DFT results

* BaO2 (Pnma): PBEsol average volume per atom 19.8 Å^3/atom [experiment: BaO2 (I4/mmm): volume = 16.33 Å³/atom (diffraction)]
* ordered Ag3In0.25Al0.75 (P4/mmm), neutral point defect V_{Ag} (site 1 of 5), 32-atom supercell, referenced to the pure elements: r2SCAN energy of formation 0.50 eV